Calculated properties

Compound, Symmetry, Case, Method, Remark, Volume [Å^3/atom], experiment
orthorhombic ZrMo2O8, -, (001) in-plane biaxial strain of -1.6%, MACE-MPA-0 (machine-learned potential), -, 20, unstrained ZrMo2O8 (Pmn21): volume 17.87 Å³/atom (diffraction)
trigonal B1 Ga2 P3, P3m1, -, PET-OMat-S (machine-learned potential), -, 18, -
cubic Ca1 F6 Mg1 Rb2, Fm-3m, -, PBEsol, -, 15, -
TaVW2, P2/m, -, r²SCAN, -, 16, -
tetragonal Ga1 Ta1 Ti1 Zn1, I-4m2, -, MS1, -, 15, -
tetragonal Au1 Cl2 Rb3, I4/mmm, -, PBEsol, -, 37, -
monoclinic Ag2 S1 Si1 Te3 Zn1, Cm, -, B3LYP, -, 29, -
orthorhombic Ag1 Ni5, Cmmm, -, r²SCAN, doubtful, 12, -
trigonal Al1 As1 Ga1 Sb1, P3m1, (0001) in-plane biaxial strain of -1.2%, mBEEF, -, 25, -
tetragonal Cr3 V2, I4/mmm, (110) in-plane biaxial strain of -0.5%, LDA, -, 11, -
V, Im-3m, started as R-3m, MEAM (force field), -, 14, volume 13.89 Å³/atom (diffraction)
SrAu2Ga, R-3m, -, r²SCAN, -, 24, -
Ta5Rh, P4/mmm, +1% biaxial strain in the (001) plane, SCAN+rVV10, -, 17, -
tetragonal Ca1 O2 Sr1, I4_1/amd, -3% axial strain in the [110] direction, r2SCAN+D3(BJ)-ATM, -, 15, -
trigonal Co2 Ge1 Zn2, P-3m1, -0.8% axial strain in the [11-20] direction, MACE-MPA-0 (machine-learned potential), -, 14, -
triclinic Ga2 Mg1 Se3 Te1, P1, -, PBEsol, -, 27, -
TaIrAl, I4mm, -, WC, -, 15, -
monoclinic Pb1 S2 Sn1, C2/m, -, SOGGA11, -, 24, -
rhombohedral B1 Cd1 Cl2 Cs1 O3 Zn1, R3, -, LDA, -, 23, -
Ag2O3, Fdd2, -, r2SCAN0, -, 12, volume 12.36 Å³/atom (diffraction)
LaGaSe2, P21, -, LDA, -, 23, -
Al4PAs3, Pmm2, -3% uniaxial strain along [001], GFN1-xTB (tight binding), -, 21, -
TiS3, P21/m, -, HSE06+D3, -, 18, "volume 18.12 Å³/atom (293 K, diffraction)"
Ag2ZnSnSTe3, Cm, -, r²SCAN, -, 30, -
monoclinic In3 S1 Se1, P2/m, -, HSE06, -, 26, -
CdHg4Se5, I-4, -, r²SCAN, -, 29, -
monoclinic Cd2 Pb1 Se4 Zn1, Pm, (001) in-plane biaxial strain of -2.4%, SevenNet-0 (machine-learned potential), -, 30, -
powellite (CaMoO4), -, -, PBEsol, -, 13, "volume 12.99 Å³/atom (298 K, diffraction)"
trigonal Hg1 Mg3 Se3 Te1, P3m1, (11-20) in-plane biaxial strain of +2.4%, PBEsol, -, 29, -
monoclinic As2 Fr2 Ga2 O1, C2/m, -, HSE06, -, 28, -
Ba6Se3TeS2, C2/m, -2% biaxial strain in the (001) plane, PET-OMat-S (machine-learned potential), -, 36, -
orthorhombic Co1 Cu2 Ni3 Sn2, Fmmm, -, r2SCAN+SOC, -, 13, -